Computed values

crystal	space group	theory	calculated minimum direct band gap [eV]	measured
magnesium zinc oxide (MgZnO₂)	Cm, No. 8	GGA-PBE	1.805	MgZnO2 (alloy, P63mc): band gap = 4.5 eV (film)